Calculated properties

| formula | symmetry | system | method | result | lab value |
|---|---|---|---|---|---|
| CoRuSi4 | Pmmn | - | PBE | volume 14 Å³ per atom | - |
| tetragonal AlSb | I-4m2 | (100) slab, 21.7-Å-thick slab | PBEsol | average nearest-neighbour interatomic distance 2.809 Å; film thickness t from the outermost nuclear positions 19.50 Å; shortest interatomic distance d_min 2.800 Å | - |
| NbMn | R-3m | - | PBE | a-axis lattice constant 2.987 Å; lattice parameter c 11.58 Å; crystallographic density D_x 8.231 g/cc; average nearest-neighbour interatomic distance 2.588 Å; shortest interatomic distance d_min 2.588 Å | - |
| monoclinic Ga2Se3 | - | (010) slab, 17.5-Å-thick slab | PBEsol | calculated E_g 1.3 eV | bulk Ga2Se3 (β, Cc): band gap 2.04 eV (77 K, indirect, electroabsorption) |
| trirutile-type MgTa2O6 | - | Ti substitutional on Ta (Ti_Ta), 1 out of 8 | PBE | calculated max. energy gap near E_F 2.700 eV; calculated HOMO-LUMO energy gap ΔE_HL 0.000 eV | MgTa2O6 (P42/mnm): optical gap 4.28 eV (at an unstated temperature, from the absorption edge in transmission, on a single crystal) |
| monoclinic Zn4S3Se | Cm | - | HSE06@PBE | calculated E_g 3.0 eV | - |
| ε-Lu2S3 | - | - | HSE06@PBE | calculated E_g 3.5 eV | band gap 3.18 eV (corundum) |
| trigonal PbSiGe2 | P3m1 | (11-20) slab, 6.3-Å-thick slab | PBE | E_surf 0.6 J/m2 | - |